Calculated properties

We ran PBEsol on In4SbAs3 (P-43m) and found that its unit-cell edge length a is 6.202 Å, its mass per unit volume is 5.609 g/cm^3 and its mean distance to the closest neighbouring atom is 2.672 Å.

When Ga3PAs2 (Cm) (+1.2% uniaxial strain along [001]) is calculated with PBE, the unit-cell edge length a is 14.82 Å, the unit-cell edge length b is 3.986 Å, the c is 9.659 Å, the mass per unit volume is 4.723 g/cm^3, the mean distance to the closest neighbouring atom is 2.433 Å and the smallest first-neighbour distance of gallium is 2.396 Å.

When Ba4HfCr3O12 (Cmmm) is calculated with PBE+U, the unit-cell edge length a is 7.980 Å, the unit-cell edge length b is 16.05 Å and the c is 4.099 Å.

We ran PBE on Mn1 Nb1 Sb2 (P-3m1, trigonal) and found that its unit-cell edge length a is 3.960 Å, its c is 6.268 Å, its mass per unit volume is 7.633 g/cm^3 and its mean distance to the closest neighbouring atom is 2.740 Å.

When layered perovskite Li2La2Ti3O10 (at 4 GPa) is calculated with PBEsol, the unit-cell edge length a is 3.823 Å, the c is 25.55 Å, the mass per unit volume is 5.293 g/cm^3, the mean distance to the closest neighbouring atom is 1.961 Å, the smallest first-neighbour distance of lanthanum is 2.499 Å and the d_max from La to its first coordination shell is 2.844 Å. Measurements on Li2La2Ti3O10 (I4/mmm) at ambient pressure find a = 3.83, c = 26.56 Å (powder X-ray diffraction).

We ran PBE on Al1 As3 Ga1 In1 (P3m1, trigonal) (+0.75% uniaxial strain along [11-20]) and found that its unit-cell edge length a is 4.162 Å, its c is 10.21 Å, its mass per unit volume is 4.705 g/cm^3, its mean distance to the closest neighbouring atom is 2.514 Å, its smallest first-neighbour distance of aluminum is 2.469 Å and its d_max from Al to its first coordination shell is 2.531 Å.

We ran PBE on Au1 Cu1 Sn2 (P-6m2, hexagonal) (+1.6% biaxial strain in the (0001) plane) and found that its unit-cell edge length a is 4.379 Å, its c is 10.60 Å, its mass per unit volume is 9.398 g/cm^3, its mean distance to the closest neighbouring atom is 2.689 Å, its smallest first-neighbour distance of copper is 2.457 Å and its d_max from Cu to its first coordination shell is 2.811 Å.

When ζ-Mn2N (-1.2% uniaxial strain along [001]) is calculated with PBE, the unit-cell edge length a is 4.402 Å, the unit-cell edge length b is 5.560 Å, the c is 4.759 Å, the mass per unit volume is 7.066 g/cm^3, the mean distance to the closest neighbouring atom is 1.920 Å and the smallest first-neighbour distance of manganese is 1.920 Å. In experiments on unstrained Mn2N (phase not stated), the density is 6.572 g/cm³ (X-ray density).

We ran PBEsol on P1 Ru2 (P-62m, hexagonal) and found that its unit-cell edge length a is 5.977 Å, its c is 3.773 Å, its mass per unit volume is 9.949 g/cm^3 and its mean distance to the closest neighbouring atom is 2.270 Å. Experiment gives P1 Ru2 (Pnma) a density of 9.855 g/cm³ (x-ray).

We ran r²SCAN on PdHgPb4 (I422) (-1% uniaxial strain along [001]) and found that its unit-cell edge length a is 7.471 Å, its c is 5.668 Å, its mass per unit volume is 11.92 g/cm^3, its mean distance to the closest neighbouring atom is 3.043 Å, its smallest first-neighbour distance of palladium is 2.834 Å and its d_max from Pd to its first coordination shell is 3.148 Å.

We ran r²SCAN on ordered W0.5Mo0.5Si2 (Cmme, orthorhombic) and found that its unit-cell edge length a is 4.538 Å, its unit-cell edge length b is 7.811 Å, its c is 9.078 Å, its mass per unit volume is 8.094 g/cm^3 and its mean distance to the closest neighbouring atom is 2.585 Å.

We ran PBE on ordered InP0.75Sb0.25 (Amm2, orthorhombic) (-1.2% uniaxial strain along [010]) and found that its unit-cell edge length a is 4.329 Å, its unit-cell edge length b is 8.577 Å, its c is 12.35 Å, its mass per unit volume is 4.881 g/cm^3, its mean distance to the closest neighbouring atom is 2.611 Å and its smallest first-neighbour distance of phosphorus is 2.561 Å.

We ran PBE+U on Eu2 Ga10 Pd1 (I4/mmm, tetragonal) and found that its unit-cell edge length a is 4.425 Å and its c is 27.21 Å.

When As1 O6 Pb2 Ti1 (Fm-3m, cubic) (at 4 GPa) is calculated with r²SCAN, the unit-cell edge length a is 7.831 Å, the mass per unit volume is 8.757 g/cm^3, the mean distance to the closest neighbouring atom is 2.115 Å and the avg. NN distance at the As site (6 neighbors) is 1.950 Å.

When K1 O1 Te1 Ti1 (Pmm2, orthorhombic) (-1% biaxial strain in the (010) plane) is calculated with PBE, the unit-cell edge length a is 3.576 Å, the unit-cell edge length b is 4.867 Å, the c is 6.264 Å, the mass per unit volume is 3.511 g/cm^3, the mean distance to the closest neighbouring atom is 2.343 Å and the smallest first-neighbour distance of titanium is 1.925 Å.

We ran PBE on Cd2 Pb1 S1 Se2 (P-3m1, trigonal) and found that its unit-cell edge length a is 4.105 Å, its c is 10.10 Å, its mass per unit volume is 7.005 g/cm^3, its mean distance to the closest neighbouring atom is 2.870 Å, its smallest first-neighbour distance of sulfur is 2.814 Å and its d_max from S to its first coordination shell is 2.814 Å.

When B1 N2 Sc1 (Cm, monoclinic) is calculated with PBE, the unit-cell edge length a is 13.66 Å, the unit-cell edge length b is 2.688 Å, the c is 7.053 Å, the mass per unit volume is 3.339 g/cm^3, the mean distance to the closest neighbouring atom is 1.709 Å and the angle β between the conventional lattice vectors a and c is 105.1 degrees.

We ran r2SCAN+D3(BJ) on ordered In0.75Ga0.25Se0.75S0.25 (P3m1, trigonal) (at 2 GPa) and found that its unit-cell edge length a is 3.861 Å, its c is 16.11 Å, its mass per unit volume is 5.457 g/cm^3, its mean distance to the closest neighbouring atom is 2.547 Å, its smallest first-neighbour distance of gallium is 2.485 Å and its d_max from Ga to its first coordination shell is 2.588 Å.

When B4 Co1 Cr1 Ni2 (Pm, monoclinic) is calculated with PBE, the unit-cell edge length a is 4.030 Å, the unit-cell edge length b is 2.994 Å, the c is 5.370 Å, the mass per unit volume is 6.960 g/cm^3, the mean distance to the closest neighbouring atom is 1.964 Å and the angle β between the conventional lattice vectors a and c is 90.91 degrees.

When HfN (P63/mmc) (+0.8% uniaxial strain along [0001]) is calculated with PBE, the unit-cell edge length a is 3.145 Å, the c is 5.483 Å, the mass per unit volume is 13.61 g/cm^3, the mean distance to the closest neighbouring atom is 2.275 Å, the smallest first-neighbour distance of hafnium is 2.275 Å and the d_max from Hf to its first coordination shell is 2.275 Å. Experimentally, unstrained HfN (fcc, Fm-3m) has a density of 13.84 g/cm³ (theoretical density).

We ran rev-vdW-DF2 on As1 I1 Mo1 (P-6m2, hexagonal) (at 1.5 GPa) and found that its unit-cell edge length a is 3.383 Å, its c is 12.79 Å, its mass per unit volume is 7.798 g/cm^3, its mean distance to the closest neighbouring atom is 2.674 Å and its avg. NN distance at the As site (3 neighbors) is 2.555 Å.

We ran rVV10 on Re1 S4 Sn1 (P-6m2, hexagonal) (at 1 GPa) and found that its unit-cell edge length a is 3.467 Å, its c is 11.76 Å, its mass per unit volume is 5.879 g/cm^3, its mean distance to the closest neighbouring atom is 2.528 Å and its avg. NN distance at the Sn site (6 neighbors) is 2.600 Å.

When Rh1 Si3 Tb1 (I4mm, tetragonal) (-0.75% biaxial strain in the (001) plane) is calculated with PBE, the unit-cell edge length a is 4.145 Å, the c is 9.884 Å, the mass per unit volume is 6.769 g/cm^3, the mean distance to the closest neighbouring atom is 2.486 Å, the smallest first-neighbour distance of silicon is 2.341 Å and the d_max from Si to its first coordination shell is 2.550 Å.

We ran PBE+D3(BJ) on S1 Se1 W1 (Cm, monoclinic) (+0.8% biaxial strain in the (100) plane) and found that its unit-cell edge length a is 25.56 Å, its unit-cell edge length b is 3.242 Å, its c is 5.610 Å, its mass per unit volume is 8.635 g/cm^3, its mean distance to the closest neighbouring atom is 2.454 Å and its smallest first-neighbour distance of sulfur is 2.405 Å.